Computed values

crystal  symmetry  case  measured  method  calculated bandgap energy [eV]
WP2  I4/mmm  on the lattice of WAs2  unstrained WP2 (Cmc21): band gap 0 eV (a metal, no gap)  r²SCAN+D3(BJ)  0.00